Simulation summary

Q: What does MACE-MPA-0 (machine-learned potential) give for Zn3SiTe (space group Pmmm) (remark: doubtful: it relaxed to a cell whose proportions differ from the given one's by over 8%)?
A: The lowest zone-centre optic mode frequency (negative when imaginary) is -112.2 cm^-1.

Task: estimate the SevenNet-l3i5 (machine-learned potential) result for orthorhombic barium titanate (ε_biax = +2.4% in the (100) plane, all other strains zero).
Answer: lowest zone-centre optic mode frequency (negative when imaginary) 72.63 cm^-1

Q: What does GGA-PBEsol give for 2H-CuAlO2 (space group P63/mmc)?
A: The lowest zone-centre optic mode frequency (negative when imaginary) is 72.42 cm^-1, the average high-frequency dielectric constant is 5.652, the direction-averaged n(0) is 2.377 and the Δn (ne − no) is -0.347.
Experiment gives CuAlO2 (R-3m) an electronic permittivity of 5.1 (single crystal, in the basal plane, fit to refractive-index dispersion from interference fringes).

Task: estimate the GGA-PBEsol result for defect chalcopyrite zinc indium telluride (at 1.5 GPa).
Answer: lowest zone-centre optic mode frequency (negative when imaginary) 47.83 cm^-1